Simulation summary

Within DFT-r2SCAN, AgCuHfRb2Te4 [C222] is found to have a calculated band gap of 1.7 eV.
BaCu2GaS4 [I-42m] was studied in DFT-PBEsol, where its calculated band gap equals 0.0 eV.
NbPd6Sb [P4/mmm] was studied in HSEsol, where its calculated band gap equals 0.0 eV.
a Mo8Ti(110) slab [I4/mmm] (13.3 Å film) was studied in HISS, where its calculated band gap equals 0.0 eV.
a CsInP2Zn(010) slab [C2/m] (6.2 Å film) was studied in DFT-HSE06, where its calculated band gap equals 0.6 eV.
Within OFR2, RhZnSn [F-43m] is found to have a calculated band gap of 0.0 eV.
a rock-salt ruthenium monohydride(110) slab (11.2 Å film) was studied in DFT-HSE06, where its calculated band gap equals 0.0 eV.
Within HSE03, C2TiV2 [R-3m] is found to have a calculated band gap of 0.0 eV.
LiH3SO [C2/m] was studied in r2SCAN+D3(BJ), where its calculated band gap equals 4.8 eV.
The (010) surface of alpha-HGaO2 [Pnma] (7.4 Å film) was studied in HSE12, where its calculated band gap equals 4.9 eV. When HGaO2 (Pnma) is measured, the band gap is 5.27 eV (film).
Within optPBE-vdW, a C5Ta4Zr(001) slab [I4/mmm] (11.2 Å film) is found to have a calculated band gap of 0.0 eV.
a BiFrZn(11-20) slab [P-6m2] (9.4 Å film) was studied in DFT-HSE06, where its calculated band gap equals 1.1 eV.
Within DFT-PBEsol, a F7Lu2Tl(100) slab [Cmmm] (13.7 Å film) is found to have a calculated band gap of 5.3 eV.
Within HSEsol, a BaGa2Ni3(001) slab [P-1] (13.9 Å film) is found to have a calculated band gap of 0.0 eV.
Within DFT-HSE06, a C5Hf4Ti(100) slab [I4/m] (3.6 Å film) is found to have a calculated band gap of 0.0 eV.
SrLu2F8 [C2/m] was studied in DFT-HSE06, where its calculated band gap equals 9.3 eV.